Computed values

| Crystal | Space group | lab value | Theory | Result |
|---|---|---|---|---|
| Ca4MnTa3N8 | R-3m, no. 166 | - | r2SCAN | average volume per atom 12.1 Å3/atom |
| Ag2GaGeSe4 | I-4, no. 82 | - | r2SCAN+rVV10 | magnitude of the Ge quadrupole coupling constant 2.13 MHz; highest NQR transition frequency for Ge 0.354 MHz; V_zz at the Se nucleus -19.3 ×10²¹ V/m²; asymmetry parameter of the electric field gradient at Se 0.88 |
| CaMn6AlGe5 | Cm, no. 8 | - | r2SCAN | Ca-3d N(E_F) per eV per Ca atom 0.22; Mn-3d N(E_F) per eV per Mn atom 0.52; Al-3p N(E_F) per eV per Al atom 0.24; Ge-4s N(E_F) per eV per Ge atom 0.020; Ge-4p N(E_F) per eV per Ge atom 0.22 |
| Sc3Pt2Si3 | Cmcm | - | r2SCAN | unscreened intraband plasma energy 2.77 eV; smallest eigenvalue of the unscreened plasma frequency tensor 2.12 eV; ħω of the lowest plasmon 16.84 eV; fraction of incident sunlight absorbed by an opaque specimen 49 %; fraction of daylight transmitted by a 10-nm-thick film 28 %; hyperbolic window width 0.00 eV |
| Sr2Pd3Al5 | Ibam, no. 72 | - | r2SCAN | abs. cross section per particle volume (small sphere in water, 400–700 nm) 30 μm²/μm³; abs. cross section per particle volume (small sphere in water, 700–1350 nm) 4.1 μm²/μm³ |
| CaPd9Sn2 | P4/mmm | - | r2SCAN | NN Pd–Sn separation 2.78 Å; shortest Pd–Pd distance 2.80 Å; NN Ca–Pd separation 2.86 Å |
| α-Hf(HPO4)2·H2O | - | volume 11.15 Å³/atom (diffraction) | r2SCAN+rVV10 | average volume per atom 10.6 Å3/atom |
| Hf4BiAsP2 | P-6m2, no. 187 | - | r2SCAN | unscreened intraband plasma energy 2.47 eV; smallest eigenvalue of the unscreened plasma frequency tensor 1.84 eV; ħω of the lowest plasmon 19.08 eV; fraction of incident sunlight absorbed by an opaque specimen 47 %; fraction of daylight transmitted by a 10-nm-thick film 27 %; hyperbolic window width 0.00 eV |
| Pt5InAs | P4/mmm, no. 123 | - | r2SCAN | imaginary dielectric function ε_2 (interband only) at 0.5 eV 13; imaginary dielectric function ε_2 (interband only) at 0.75 eV 23; imaginary dielectric function ε_2 (interband only) at 1 eV 37; imaginary dielectric function ε_2 (interband only) at 1.25 eV 51; imaginary dielectric function ε_2 (interband only) at 1.5 eV 49; imaginary dielectric function ε_2 (interband only) at 2 eV 34 |
| ordered Mg0.5Zn0.5O | Pmc2_1, no. 26 | - | r2SCAN | n-type DOS effective mass 0.31 m₀; 300 K effective density of conduction-band states N_C 4.2e+18 cm^-3; energy offset of the second conduction band from the first 3.97 eV; effective mass of a hole (m*_h) 2.8 m₀; density of states effective mass of holes 6.0 m₀; effective DOS N_v (T = 300 K) 3.6e+20 cm^-3 |
| HoCo12B6 | R-3m, no. 166 | - | r2SCAN | incompressibility 218 GPa |
| V3Ni4Pt4 | Immm, no. 71 | - | r2SCAN | ρλ product along the least favorable axis 50.8 ×10⁻¹⁶ Ω m²; current spin polarization 17 % |
| C10H10N4S | P-1, no. 2 | - | r2SCAN+rVV10 | V_zz at the S nucleus 22.5 ×10²¹ V/m²; asymmetry parameter of the electric field gradient at S 0.44; magnitude of the S quadrupole coupling constant 37.8 MHz; highest NQR transition frequency for S 19.5 MHz |
| LaMg2 | P6/mmm | - | r2SCAN | imaginary dielectric function ε_2 (interband only) at 3 eV 7.7; imaginary dielectric function ε_2 (interband only) at 5 eV 4.9 |
| Ca3Au9Sb2 | Immm, no. 71 | - | r2SCAN | electron occupation of the 5d subshell per gold atom 9.8; band center ε_5d − E_F of occupied Au states -4.54 eV; electron occupation of the 5s subshell per antimony atom 1.8; band center ε_5s − E_F of occupied Sb states -9.56 eV; electron occupation of the 5p subshell per antimony atom 3.8; band center ε_5p − E_F of occupied Sb states -3.76 eV |
| Sr6Co(CN2)2N3 | P21212 | - | r2SCAN | incompressibility 63 GPa |
| Ti3PdN | Cmcm, no. 63 | - | r2SCAN | imaginary dielectric function ε_2 (interband only) at 0.5 eV 64; imaginary dielectric function ε_2 (interband only) at 0.75 eV 51; imaginary dielectric function ε_2 (interband only) at 1 eV 42; imaginary dielectric function ε_2 (interband only) at 1.25 eV 29; imaginary dielectric function ε_2 (interband only) at 1.5 eV 29; imaginary dielectric function ε_2 (interband only) at 2 eV 22 |
| VCuSn2 | P4/nmm, no. 129 | - | r2SCAN | Drude plasma frequency 2.86 eV; root-mean-square Fermi velocity 3.49 ×10⁵ m/s; electrical resistivity times electron MFP 22.7 ×10⁻¹⁶ Ω m²; minimum unscreened plasma frequency 1.90 eV; largest principal value of ω_p 3.23 eV; ρλ along the most favorable axis 18.0 ×10⁻¹⁶ Ω m² |
| Pt3AuZn4 | P4/mmm | - | r2SCAN | G-modulus 54.2 GPa; modulus of elasticity 147 GPa; Poisson's ratio 0.36; ρ_calc 14.9 g/cm³; bulk modulus 174 GPa; universal anisotropy index A^U 0.47 |
| In12Ga7Sn | R-3, no. 148 | - | r2SCAN | electron occupation of the 5s subshell per indium atom 1.2; band center ε_5s − E_F of occupied In states -4.58 eV; electron occupation of the 5p subshell per indium atom 1.7; band center ε_5p − E_F of occupied In states -3.91 eV; electron occupation of the 4s subshell per gallium atom 1.3; band center ε_4s − E_F of occupied Ga states -5.38 eV |
| Rb2PbHfTe4 | P2/m, no. 10 | - | r2SCAN+rVV10 | E_above_hull 14 meV per atom; E_coh 3.68 eV atom⁻¹; ρ_calc 6.11 g/cm³; heat of formation with spin-orbit effects included -0.965 eV atom⁻¹ |
| LaCu2Ag | R-3m, no. 166 | - | r2SCAN | mean atoms-in-molecules (AIM) charge on La 1.45 e; mean atoms-in-molecules (AIM) charge on Cu -0.46 e; mean atoms-in-molecules (AIM) charge on Ag -0.53 e |
| delafossite TlYbSe2 | - | - | r2SCAN+rVV10 | electron occupation of the 6s subshell per thallium atom 1.8; band center ε_6s − E_F of occupied Tl states -4.08 eV; electron occupation of the 6p subshell per thallium atom 1.0; electron occupation of the 5d subshell per ytterbium atom 1.9; electron occupation of the 4f subshell per ytterbium atom 13.4; band center ε_4f − E_F of occupied Yb states -1.38 eV |
| ZrSe2S | P21/m | - | HSE06 | theoretical minimum direct energy gap 1.39 eV; theoretical E_gap with SO coupling 1.24 eV |
| Cs4NaPa3Se8 | R-3m, no. 166 | - | r2SCAN+rVV10 | average volume per atom 33.4 Å3/atom |
| Hf2VPd | P4/mmm | - | r2SCAN | V_zz at the Hf nucleus 3.50 ×10²¹ V/m²; asymmetry parameter of the electric field gradient at Hf 0.33; magnitude of the Hf quadrupole coupling constant 285 MHz; highest NQR transition frequency for Hf 60.5 MHz; V_zz at the V nucleus 3.86 ×10²¹ V/m²; asymmetry parameter of the electric field gradient at V 0.05 |
| TiMoBi | Cmcm, no. 63 | - | r2SCAN+rVV10 | net magnetization 0.038 T; P(E_F) 0.0 % |
| Ca8AuP5 | I-4, no. 82 | - | r2SCAN | energy separation between the two highest valence bands 0.00 eV |
| Sc4Rh2PdAu | R-3m, no. 166 | - | r2SCAN | electron occupation of the 3d subshell per scandium atom 1.8; band center ε_3d − E_F of occupied Sc states -2.54 eV; electron occupation of the 4d subshell per rhodium atom 8.5; band center ε_4d − E_F of occupied Rh states -2.65 eV; electron occupation of the 4d subshell per palladium atom 9.3; band center ε_4d − E_F of occupied Pd states -3.85 eV |
| jokokuite (MnSO4·5H2O) | - | - | HSE06 | theoretical E_gap 5.19 eV |
| ordered LaGa0.75Al0.25 | Pmm2, no. 25 | - | r2SCAN | incompressibility 47 GPa |
| Cu2NiSnSe4 | P1 | - | r2SCAN shifted to the HSE06 gap | long-wavelength refractive index 4.01; high-frequency relative permittivity 16.0; real refractive index (589 nm) 2.77; double refraction at long wavelengths 0.227; double refraction for 589 nm light 0.148; energy at which direct absorption first reaches 1 per micrometre 1.05 eV |